Computed values

DFT (r2SCAN) run on indium(III) oxide (C2/m, #12), (100) plane strained biaxially by +2% (remark: doubtful) finished: hole mass (harmonic mean over directions) = 2.155 m_e
HSE06@PBE run on WTeMo2O12 (Cm, #8), (001) plane strained biaxially by -1.5% finished: computed band gap = 2.69 eV
PET-OMAD-S (machine-learned potential) run on Al3CuPt (P3m1, #156), +2% (0001) biaxial strain, out-of-plane dimension fixed (remark: without LO-TO splitting) finished: highest zone-center phonon = 350 cm⁻¹
DFT-PBEsol run on Ta2Nb2WSi5 (R-3m) finished: density = 8.877 g/cm³, mean distance to the nearest neighbour = 2.523 Å, lattice constant a = 3.590 Å, lattice constant c = 43.84 Å, mean distance from the Si site to its 6 nearest neighbours = 2.536 Å
DFT (r2SCAN) run on hexagonal potassium antimonide, at 4 GPa finished: electron effective mass = 0.21 electron masses
PET-MAD-S 1.6 (machine-learned potential) run on Ga2NP (R3m, #160) finished: volume = 15.6 Å³ per atom
DFT-PBE run on strontium iron tungstate (Fm-3m, #225) finished: magnetic moment = 0.40 μB per atom
DFT-PBEsol run on ordered Ga0.6Al0.4N (Imm2, #44) finished: lattice constant a = 3.148 Å, lattice constant b = 15.74 Å, lattice constant c = 4.440 Å, density = 5.028 g/cm³, mean distance to the nearest neighbour = 1.908 Å
PET-OMAD-S (machine-learned potential) run on ordered In0.5Ga0.5N (P-4m2, #115), (001) plane strained biaxially by +0.5% (remark: without LO-TO splitting) finished: highest zone-center phonon = 604 cm⁻¹
hybrid DFT (HSE06) run on CuIn2SnO6 (P-6m2) finished: magnetic moment = 0.11 μB per atom
Stillinger-Weber (force field) run on ZnHgSTe (P3m1, #156) finished: volume = 26.0 Å³ per atom
PET-OMat-S (machine-learned potential) run on VTi2C2N (I4mm, #107) finished: volume = 9.6 Å³ per atom
DFT-PBE run on Sn2GeSiS8 (Pmmm, #47) finished: density of states within about 0.4 eV of the Fermi level = 0.166 states/eV per atom
r²SCAN+rVV10 run on NbVCB (R3m, #160), uniaxially strained by +1% along [0001] finished: density of states within about 0.2 eV of the Fermi level = 0.460 states/eV per atom, mean Fermi velocity = 3.907 10⁵ m/s, energy relative to the unstrained cell = 1.173 meV/atom, uniaxial stress, positive in tension = 3.799 GPa
PBE0@PBE run on GaInPAs (P3m1, #156) finished: computed smallest direct gap = 1.739 eV
DFT-PBE run on Ni2PI (Cm), +2.4% biaxial strain in the (001) plane finished: density of states within about 0.2 eV of the Fermi level = 0.685 states/eV per atom, energy relative to the unstrained cell = 11.01 meV/atom, mean in-plane stress, positive in tension = 3.935 GPa
DFT-PBE run on Zn2CdTe3 (P3m1, #156), uniaxially strained by +1% along [1-100] finished: electron effective mass = 0.07 electron masses
HSE06@PBE run on CsLuC2O6 (C2/c), +2% uniaxial strain along [100], other dimensions held finished: computed band gap = 6.52 eV
PBEsol+D3(BJ) run on MgB2H8 (P-3m1, #164) finished: mean electronic relative permittivity = 2.759, long-wavelength refractive index (mean over directions) = 1.661, birefringence (extraordinary less ordinary index) = -0.039
DFT-PBE run on GeSc2SeTe3 (Imm2), -3.6% biaxial strain in the (001) plane, other dimensions held finished: mean distance to the nearest neighbour = 2.732 Å, shortest distance from Se to its first shell of neighbours = 2.549 Å, longest distance from Se to its first shell of neighbours = 2.805 Å
DFT-PBEsol run on Cu2Ni2Ir (R-3m, #166), cell parameters taken from CoNi2Cu2 finished: mean distance to the nearest neighbour = 2.444 Å, mean distance from the Ir site to its 12 nearest neighbours = 2.501 Å
PET-MAD-S 1.6 (machine-learned potential) run on 2H-silver finished: lowest optical phonon at the zone centre (negative if imaginary) = 66.93 cm⁻¹
DFT-PBEsol run on B2 MgAg (Pm-3m), +0.75% biaxial strain in the (111) plane (remark: without LO-TO splitting) finished: highest zone-center phonon = 211 cm⁻¹
DFT (LDA) run on Hf3AlC2 MAX phase (P63/mmc) finished: density of states within about 0.4 eV of the Fermi level = 0.259 states/eV per atom
DFT (LDA) run on CsN2 (I4/mmm, #139), cell parameters taken from CsO2 finished: lowest optical phonon at the zone centre (negative if imaginary) = 230.5 cm⁻¹
DFT (LDA) run on chair graphane (CH), shear strain of +1.5% between the [11-20] and [1-100] directions finished: computed smallest direct gap = 3.340 eV
r²SCAN+D3(BJ) run on ordered MoSe0.5Te1.5 (Pm, #6), +2% (001) biaxial strain, out-of-plane dimension fixed finished: mean distance to the nearest neighbour = 2.681 Å, shortest distance from Mo to its first shell of neighbours = 2.526 Å, longest distance from Mo to its first shell of neighbours = 2.933 Å
DFT-PBEsol run on MnAgO2 (Cmcm, #63), (001) plane strained biaxially by +1% finished: lattice constant a = 2.917 Å, lattice constant b = 5.521 Å, lattice constant c = 12.29 Å, density = 6.535 g/cm³, mean distance to the nearest neighbour = 1.971 Å, shortest distance from Ag to its first shell of neighbours = 2.074 Å
TPSS run on cubic double perovskite cesium silver indium bromide finished: computed smallest direct gap = 0.377 eV; vs experimental value: optical gap = 2.36 eV (powder, diffuse reflectance)
rVV10 run on TaSi2C2Sn (P3m1, #156) finished: density of states within about 0.2 eV of the Fermi level = 0.560 states/eV per atom
WC run on trigonal selenium (P3_221, #154) (remark: doubtful: it relaxed to a cell whose proportions differ from the given one's by over 8%; without LO-TO splitting) finished: highest zone-center phonon = 199 cm⁻¹; vs experimental value: highest zone-centre phonon = 237 cm⁻¹ (trigonal, A1 mode, Raman scattering)
PW91+SOC run on SnSi3C2Ge2 (Pmm2, #25) finished: density of states within about 0.2 eV of the Fermi level = 0.270 states/eV per atom